First-principles data

PBEsol run on AgSbTeSe (space group R3m, #160), lattice parameters set to AuSbTeSe values finished: mean Fermi velocity = 6.135 10⁵ m/s
PBEsol run on SnHgAl₂ (space group Cm, #8) (remark: doubtful) finished: mean Fermi velocity = 10.10 10⁵ m/s
LDA run on EuGe₂ (space group P6/mmm, #191), (0001) in-plane biaxial strain of +1% finished: mean Fermi velocity = 3.163 10⁵ m/s, largest spin moment on one atom = 6.494 μB, energy relative to the unstrained cell = 2.026 meV/atom, mean in-plane stress, positive in tension = 1.581 GPa
PBE run on body-centered cubic Ni finished: mean Fermi velocity = 2.681 10⁵ m/s, spin polarisation near the Fermi level = -68.69 %, largest spin moment on one atom = 0.577 μB, energy relative to the fcc structure = 93.86 meV/atom [lab value: Ni (Fm-3m): ordered moment = 0.6 μB (for Ni, reduced to saturation at 0 K)]
MS2 run on Al₂Ni (space group P-3m1, #164), (0001) in-plane biaxial strain of +1.5% (remark: doubtful) finished: mean Fermi velocity = 5.862 10⁵ m/s
PBE+D3(BJ) run on AuSbS₂ (space group C2/m, #12), pressure: 2 GPa (remark: doubtful) finished: mean Fermi velocity = 7.844 10⁵ m/s
PBEsol run on Ga₂CoRu (space group Fm-3m, #225) finished: mean Fermi velocity = 5.445 10⁵ m/s, shear modulus (Hill average) = 97.34 GPa, Young's modulus (Hill average) = 253.6 GPa, elastic constant C11 = 324.8 GPa, elastic constant C12 = 158.4 GPa, elastic constant C44 = 108.1 GPa
PBE run on Co2FeAl (space group Fm-3m) finished: mean Fermi velocity = 6.383 10⁵ m/s, largest spin moment on one atom = 2.741 μB [lab value: CoFe0.5Al0.5 (Pm-3m): ordered moment = 2.68 μB (film, 10 nm, for Fe, 300 K, XMCD sum rules)]